DFT results

Within r²SCAN, LiMnVF6 (P42nm) (-0.75% biaxial strain in the (110) plane) is found to have a V/N of 11 A^3/atom. In experiments on unstrained LiMnVF6 (P42nm), the volume is 11.72 Å³/atom (293 K, diffraction).